First-principles data

Compound  Space group  System  Theory  Remark  Result  measured
Cd4S2SeTe  Cm  +3% uniaxial strain along [010]  GGA-PBEsol  -  volume 28.0 Å³/atom  -
Al3PAsSb  P3m1  -  AM05  -  calculated band gap 0.59 eV  -
VCuNi  Imm2  -  RPBE  -  density of states within about 0.2 eV of the Fermi level 0.729 states/eV per atom; mean Fermi velocity 3.309 10⁵ m/s  -
LiInHf2O6  R3  +1% uniaxial strain along [0001]  WC  -  energy relative to the unstrained cell 0.585 meV/atom; uniaxial stress, positive in tension 1.532 GPa  -
GaBN2  P-4m2  -  r2SCAN meta-GGA  -  hole mass (harmonic mean over directions) 0.535 m_e  -
Mg2GeCoO4  R3m  -  HSE06 hybrid DFT  -  largest spin moment on one atom 2.629 μB  -
CaCoCO4  Ccc2  -  PBE+U  -  formation energy -2.19 eV/atom  -
orthorhombic PdSi  -  -0.75% biaxial strain in the (001) plane  PET-OMat-S (machine-learned potential)  -  energy relative to the unstrained cell 1.023 meV/atom; mean in-plane stress, positive in tension -1.335 GPa  -
Fe2Co3PtNi6  Pm  +2% biaxial strain in the (010) plane  SevenNet-0 (machine-learned potential)  -  energy relative to the unstrained cell 4.251 meV/atom; mean in-plane stress, positive in tension 2.815 GPa  -
hexagonal BaBr2  -  -  GGA-PBEsol  -  bulk modulus 32 GPa  BaBr2 (Pnma): bulk modulus 38.6 GPa
monoclinic WO3  P21/c  -  HSE06@PBE  -  calculated band gap 3.35 eV  band gap 2.75 eV (crystalline)
CdZnSSe  P3m1  -  GGA-PBEsol  -  volume 23.6 Å³/atom  -
Hf2Nb2TiC5  I4mm  at 8 GPa  GGA-PBEsol  -  volume 11.0 Å³/atom  -
HfScN2  P4/nmm  -  PET-MAD-S 1.6 (machine-learned potential)  without LO-TO splitting  highest zone-center phonon 529 cm-1  -
Mo3SnS4Se4  Pmm2  -2.25% biaxial strain in the (010) plane  PBE+D3(BJ)  -  volume 19.4 Å³/atom  -
cubic AlAs  -  -1% biaxial strain in the (001) plane  GGA-PBE  -  lowest optical phonon at the zone centre (negative if imaginary) 350.1 cm⁻¹  -
Ga3Al3NP5  Cm  +3% uniaxial strain along [010], other dimensions held  PBE0@PBE  -  calculated smallest direct gap 1.264 eV  -
isoferroplatinum (Pt3Fe)  -  -  AM05  not the ground state  magnetic moment 1.06 μB/atom  Pt3Fe (disordered, Fm-3m): saturation moment per atom 1 μB (disordered by plastic deformation, 24.9 at.% Fe)
NaSr2SiI  P4mm  +6.75% shear strain between [100] and [001]  r2SCAN meta-GGA  -  energy relative to the unstrained cell 1.520 meV/atom; shear stress 0.165 GPa  -
PbHgSSe  R3m  at 2 GPa  GGA-PBEsol  -  volume 23.5 Å³/atom  -
Y3Sc2InAs6  P3m1  -  PET-OMAD-S (machine-learned potential)  -  bulk modulus 79 GPa  -
Ag3AuI4  P3m1  -  PBE+D3  -  electron effective mass 0.19 m_e  -
CuSe2O5  C2/c  +0.75% biaxial strain in the (010) plane  r2SCAN+D3(BJ)  not the ground state  largest spin moment on one atom 0.648 μB; energy relative to the unstrained cell 0.004 meV/atom; mean in-plane stress, positive in tension 0.336 GPa  unstrained CuSe2O5 (monoclinic, C2/c): ordered moment 0.52 μB (single crystal, for Cu, 6 K, single-crystal neutron diffraction)
Li2InPb  Fm-3m  +1% biaxial strain in the (001) plane  GGA-PBEsol  -  energy relative to the unstrained cell 0.500 meV/atom; mean in-plane stress, positive in tension 0.449 GPa  -